crystal & space group & system & experiment & functional & remark & result \\
\hline
La6Fe9Al5 & I4/mcm & - & - & DFT-r2SCAN & - & calculated VBM–CBM gap 0.00 eV \\
Sn$_5$Te$_6$ & R$\bar{3}$m & - & - & r2SCAN+rVV10 & - & lowest formation energy of an A$_B$ + B$_A$ antisite defect pair 1.22 eV \\
Ag$_2$SiTe$_4$Zn & I$\bar{4}$2m & (110) surface & - & DFT-r2SCAN & on (110), next to Ag, Te and Zn & E$_{ads}$(dissociated H$_2$, adjacent fragments, r2SCAN) 0.13 eV \\
Ba$_3$Bi$_4$Pd$_4$ & Immm & - & - & r2SCAN+rVV10 & - & density ρ 8.74 g/cm^3; E$_{compound}$ − E$_{competing}$ phases 13 meV per atom; cohesion energy 3.92 eV per atom; DOS at the Fermi level 0.44 per eV per atom \\
AgCrS$_4$Zr & Imma & - & - & r2SCANh & - & maximum local moment m$_{max}$ 2.84 μ_B; net magnetization 0.00 T; energy of the lowest non-ferromagnetic order relative to the ferromagnetic state -6 meV per magnetic atom \\
In$_3$Pt$_2$Tb$_3$ & P$\bar{6}$2m & neutral indium vacancy, indium-rich environment & - & DFT-r2SCAN & - & defect formation energy 1.75 eV \\
Bi$_3$FO$_{14}$Se$_5$ & P2$_1$ & - & volume = 15.92 Å³/atom (296 K, diffraction) & DFT-r2SCAN & - & mean atomic volume 16.3 Å³ per atom \\
TlSe-type thallium indium disulfide & - & - & - & DFT-r2SCAN & - & bulk modulus K 28 GPa \\